uranium cobalt antimonide UCoSb2 (#12) / r2SCAN / maximum local magnetic moment 2.65 Bohr magnetons / unsigned degree of spin polarisation at E_F 1 %
AcThB2C2(001) (#12) / r2SCAN / surface energy γ 1.20 J m-2
actinium gallium germanide AcGaGe (#191), (0001) slab / r2SCAN / surface energy γ 1.29 J m-2
ZnBeS2 (Pna21) / r2SCAN / formation energy from the elements -1.09 eV/atom
BiBr2Cl (#12) / HSE06+D3 / net spin moment 0.00 μ_B/atom
CuBr (dopant: Na, doping density: 10^16/cm³, growth: 190 °C at anion share 0.7) / VASP (PBEsol with hybrid band edges) / log10 of the free hole concentration p in cm⁻³ 15.14 / acceptor binding energy 0.238 eV / log10 of the compensating charge concentration in cm⁻³ 19.19 / base-10 logarithm of the equilibrium solubility in cm⁻³ 17.75 / supersaturation in energy terms -0.161 eV
potassium lead lanthanum fluoride KPb4LaF12 (#65) / r2SCAN / net spin moment 0.00 μ_B/atom
LiMgN (Pnma) / r2SCAN / volumetric mass density 2.43 g/cc / decomposition energy (negative if stable) -63 meV atom⁻¹ / cohesive energy per atom 3.47 eV/atom; vs lab value: LiMgN (antifluorite type): density = 2.41 g/cm³
B2 YRh(110) (#221) / r²SCAN+rVV10 / surface energy γ 1.63 J m-2
magnesium iridium hydride Mg2IrH7 (#166) / r2SCAN / volume per atom 8.7 A^3/atom
BaY4In5 (P4/mmm) / PBE / volumetric mass density 6.15 g/cc / decomposition energy (negative if stable) 12 meV atom⁻¹ / cohesive energy per atom 3.50 eV/atom / electronic DOS g(E_F) 0.64 per eV per atom
cesium zinc hydride Cs2ZnH4 (#164) / r²SCAN+rVV10 / volume per atom 22.2 A^3/atom
beta-rubidium oxalate / r2SCAN / hole self-trapping energy 1.30 eV / hole polaron level above the VBM 3.28 eV
CuInSe2:Li (N_Li = 10^18 cm⁻³, T_growth = 600 °C, anion share = 1, Cu share = 0.8) / VASP (PBEsol) / log10 of the free hole concentration p in cm⁻³ 20.88 / acceptor binding energy 0.0386 eV / log10 of the compensating charge concentration in cm⁻³ 19.88 / supersaturation in energy terms -0.675 eV
La-Mg-Ni-Au compound La3Mg3Ni2Au (#189), (10-10) slab, NM calculation / r2SCAN / surface energy γ 0.89 J m-2
In2O3: In2O3 with 1 Al, 1 N and 2 H added, and 1 In removed, in charge state −1, structure c5e08f / our DFT code (PBEsol) / relative energy (starting structure = 0) -4.49 eV
H3CO-Si(O)(O)-Si-OH dimer structure / VASP (PBE, initial state) / O 1s XPS peak shift -0.14 eV / Si 2p binding energy shift of the left atom 1.28 eV / ΔBE(Si 2p, right atom) 0.46 eV
La3AsS3 (#161) / a search for surface states (r²SCAN+rVV10) / computed total extent of surface states into the band gap 0.00 eV / computed band gap narrowing due to occupied surface states 0.00 eV / computed extent of unoccupied surface states into the band gap 0.00 eV
cesium yttrium copper oxide CsY2CuO4 (#187) / r²SCAN+rVV10 / volumetric mass density 5.45 g/cc / decomposition energy (negative if stable) 67 meV atom⁻¹ / cohesive energy per atom 5.92 eV/atom
silicon grown at 850 °C under a hydrogen partial pressure of 10^−3.5 bar with aluminum and tin concentrations of 10^16 and 10^18.1 cm⁻³ respectively / VASP (PBEsol with hybrid band edges) / log10 of the free hole concentration p in cm⁻³ 16.00 / acceptor binding energy 0.0327 eV / base-10 logarithm of the equilibrium solubility in cm⁻³ 18.74 / supersaturation in energy terms -0.389 eV
HfNF (Pbcm) / r2SCAN / volume per atom 12.5 A^3/atom
MgAlBO4 (Pnma), neutral Mg vacancy / r2SCAN / vacancy-induced Δμ_tot 2 Bohr magnetons
mercury tin fluoride HgSnF6 (#148) / HSE06 / computed E_g^dir 4.52 eV
Hf-Cd compound Hf2Cd (#139), (001) slab / r²SCAN+rVV10 / surface energy γ 1.65 J m-2
Pd3Au/Ir(111) at +1% strain / RPBE with the computational hydrogen electrode / ORR overpotential 0.565 V
Sr2PdO3 (Immm) / r²SCAN+rVV10 / formation energy from the elements -2.34 eV/atom
titanium platinum hydride TiPtH (#129), (102) slab / r2SCAN (remark: perhaps lowered by a distortion) / surface energy γ 1.54 J m-2
Rb3BaH5 (P-3m1), neutral H vacancy / r2SCAN / neutral vacancy formation energy E_f for the highest-electronegativity element 0.94 eV / vacancy-induced Δμ_tot 1 Bohr magnetons
Ba4PdPt3 (P-3m1) / r2SCAN / volume per atom 30.6 A^3/atom
rubidium zinc oxide Rb2ZnO2 (#72) / r2SCAN / volume per atom 18.8 A^3/atom; vs lab value: Rb2ZnO2 (P21/c): volume = 21.15 Å³/atom (diffraction)
Sn-doped Al40Ga8N48 under −1% strain / HSE (32% exact exchange) / ΔE_mix (unstrained binary reference) 20 meV per cation
Pt-Be compound Pt2Be (#140) / PBE / net spin moment 0.00 μ_B/atom